First-principles data

According to PBEsol, RuIrGa2 (Fm-3m) (remark: without LO-TO splitting) has a highest optical phonon frequency at Γ of 221 cm^-1. At the rVV10 level, As4Se3Te3 (Cm) shows a V/N of 27.1 Å³/atom. According to LDA, SnGe3C2 (P3m1) (remark: without LO-TO splitting) has a highest optical phonon frequency at Γ of 655 cm^-1. At the r2SCAN+SOC level, Ta3B4 (Immm) shows a V/N of 10.3 Å³/atom. Experiment gives it a volume of 10.30 Å³/atom (diffraction). According to LDA, InAl3O6 (Cm) (remark: doubtful: it includes the strain energy of another functional's geometry) has an E_f of -2.92 eV per atom. According to HSE06, LuSc2S3 (P-3m1) has a V/N of 18.1 Å³/atom. According to HSE06+D3(BJ), Hf2ZrTaSe2Te6 (P1) has an E_f of -0.95 eV per atom. At the PBEsol level, NbTa3Si2 (Fmm2) (on the lattice of HfTa3Si2) shows a dimensionless electron–phonon coupling λel-ph of 0.406 and a 300 K electron mean free path of 4.376 nm.